DFT results

Compound  Symmetry  experimental value  Method  Remark  Average volume per atom [A^3/atom]
Zr4AuGe  P4/mcc  -  r2SCAN meta-GGA  -  20.7
beta-RbCrCl3  -  -  DFT (PBEsol)  not the ground state  25.8
CsCl-type PdAl  -  -  MS1  -  14.1
YSc2Ti3Pt3  Amm2  -  DFT (PBEsol)  -  18.7
Au4Al3  I4/mmm  -  SevenNet-0 (machine-learned potential)  -  17.1
Cd4ZnSe4S  P1  -  PET-OMat-S (machine-learned potential)  -  27.7
stannite Zn2CuGaSe4  -  -  DFT (PBEsol)  -  22.0
ZnSn2Bi  R3m  -  r2SCAN meta-GGA  -  27.1
CaScCu2Ge2  P-3m1  -  r2SCAN meta-GGA  -  18.2
ordered Cu2HgSnSe0.5S0.5Te3  Cm  -  r2SCAN meta-GGA  -  28.4
GaSeTe  P1  -  r2SCAN meta-GGA  -  28.1
BaSrPdAl  R3m  -  r2SCAN meta-GGA  -  36.9
ordered BeZnS0.5Te1.5  Pmm2  -  DFT (PBEsol)  -  22.7
Y3LuCu4C4  I-42m  -  r2SCAN meta-GGA  -  15.5
K2YO6I  Fm-3m  -  r2SCAN meta-GGA  -  13.9
FeP  C2/m  FeP (Pna21): volume 11.65 Å³/atom (diffraction)  PET-OMat-S (machine-learned potential)  -  11.5